formula	space group	case	method	theoretical min. direct gap [eV]	experimental value
tetragonal Tl₂TeBr₆	P4/mnc, tetragonal	using the r2SCAN-rVV10 relaxed structure	QSGW	3.93	optical gap = 2.06 eV (optical)
monoclinic NaVSi₂O₆	C2/c, monoclinic	-	SCAN	1.41	-
rock-salt CsF	-	geometry optimized with r2SCAN	LC-ωPBE	12.98	-
rock-salt PbSe	Fm-3m	on the r2SCAN+rVV10 structure	r2SCAN with spin-orbit coupling	0.05	smallest direct gap = 0.29 eV (rocksalt, 300 K, direct)
monoclinic AlVTe₂O₈	P2₁/c, monoclinic	-	optB88-vdW	2.58	band gap = 2.9 eV (UV-vis diffuse reflectance)
half-Heusler HfPdSn	F4̄3m, cubic	-	r2SCANh	1.98	-
spinel CdFe₂O₄	-	-	RPBE	0.70	CdFe2O4 (alloy, Fd-3m): smallest direct gap = 2.1 eV (film, 130 nm, optical absorption)
monoclinic Ba₂ZnV₂O₈	P2₁/c, monoclinic	geometry optimized with r2SCAN	HSE06	5.16	-
orthorhombic LiInS₂	-	geometry optimized with r2SCAN	G0W0 from r2SCAN	3.90	band gap = 3.6 eV
hexagonal Ba₄Ge₃S₉Cl₂	P6₃, hexagonal	using the r2SCAN-rVV10 relaxed structure	DD-RSH-CAM with spin-orbit coupling	4.76	band gap = 2.91 eV (hexagonal)
CdGeP₂ chalcopyrite	-	geometry optimized with r2SCAN	G0W0 from r2SCAN, plus r2SCAN's shift by spin-orbit coupling	1.64	band gap = 1.8 eV (0 K)
monoclinic H₃PO₄	P2₁/c, monoclinic	-	LDA	6.04	-
orthorhombic BaZnOS	Cmcm, orthorhombic	geometry optimized with r2SCAN	QSGW	5.04	-
zircon-type ScPO₄	I4₁/amd, tetragonal	-	PBE0	7.78	-
fluorite ThO₂	-	geometry optimized with r2SCAN	PBEsol-1/2	6.83	band gap = 5.4 eV (fluorite (cubic), single crystal, spectroscopic ellipsometry)
zinc-blende InP	F-43m	-	HSE06	1.37	band gap = 1.35 eV (cubic (-43m))